compound; space group; system; theory; volume [Å³/atom]; observed
O3-NaO2Rh; R-3m; -; DFT-PBE; 11.3; volume 10.75 Å³/atom (diffraction)
zinc-blende CdSe; F-43m; -; DFT-PBEsol; 28.1; CdSe (P63mc): volume 28.05 Å³/atom (diffraction)
trigonal MgZnSe2 (magnesium zinc selenide); P3m1; -; rSCAN; 24.4; -
antifluorite rubidium telluride; -; -; DFT-PBE; 52.8; -
tetragonal lanthanum dicarbide; I4/mmm; +2% biaxial strain parallel to (001); SevenNet-0 (machine-learned potential); 17.8; unstrained LaC2 (I4/mmm): volume 16.95 Å³/atom (diffraction)
cubic Li3La intermetallic; Pm-3m; -; AM05; 26.7; -
iridium; -; -; DFT-PBE; 14.4; volume 14.15 Å³/atom (diffraction)
B1 strontium telluride; -; +3.6% biaxial strain parallel to (111); DFT-PBEsol; 37.4; -
rock-salt sodium bromide; -; +2% strain applied along the [001] axis; r²SCAN+D3(BJ); 25.9; unstrained NaBr (Fm-3m): volume 26.65 Å³/atom (305 K, diffraction)
LiPN2; I-42d; at 5 GPa; DFT-PBEsol; 9.0; LiPN2 (I-42d) at ambient pressure: volume 9.31 Å³/atom (diffraction)
α-GeTe; R3m; -; DFT (LDA); 25.3; GeTe (Fm-3m): volume 27.16 Å³/atom (diffraction)
hexagonal diamond Si; P63/mmc; +1% uniaxial strain along [11-20]; MACE-MPA-0 (machine-learned potential); 20.7; unstrained Si (Fd-3m): volume 20.02 Å³/atom (298 K, diffraction)
InGa2PAs2; I-4m2; -; DFT-PBEsol; 23.5; -
hcp Sr; P63/mmc; -; DFT-r2SCAN; 57.1; Sr (Fm-3m): volume 56.32 Å³/atom (diffraction)
CsCl-type InPd; -; -; rVV10; 18.6; -
β-silver iodide; -; under 2 GPa pressure; DFT-PBEsol; 31.8; AgI (P63mc) at ambient pressure: volume 34.03 Å³/atom (diffraction)
indium phosphide; -; under 2 GPa pressure; PET-MAD-S 1.6 (machine-learned potential); 25.0; InP (F-43m) at ambient pressure: volume 25.03 Å³/atom (diffraction)
orthorhombic barium monosilicide; Cmcm; -; PBE+D3; 30.7; volume 30.97 Å³/atom (diffraction)
In2ScN3; P-3m1; -; DFT-r2SCAN; 12.3; -
L12 AuCu3; Pm-3m; under 4 GPa pressure; DFT (LDA); 12.2; AuCu3 (Pm-3m) at ambient pressure: volume 13.08 Å³/atom (diffraction)
cubic barium fluoride; Fm-3m; -; DFT (LDA); 18.5; volume 19.86 Å³/atom (diffraction)
rock-salt scandium phosphide; -; under 16 GPa pressure; DFT-PBE; 16.5; ScP (Fm-3m) at ambient pressure: volume 18.74 Å³/atom (diffraction)
hexagonal osmium diboride; -; -; DFT-PBEsol; 9.0; OsB2 (Pmmn): volume 9.18 Å³/atom (diffraction)
hcp lithium; P6_3/mmc; -; DFT-PBE; 20.1; volume 21.34 Å³/atom (78 K, diffraction)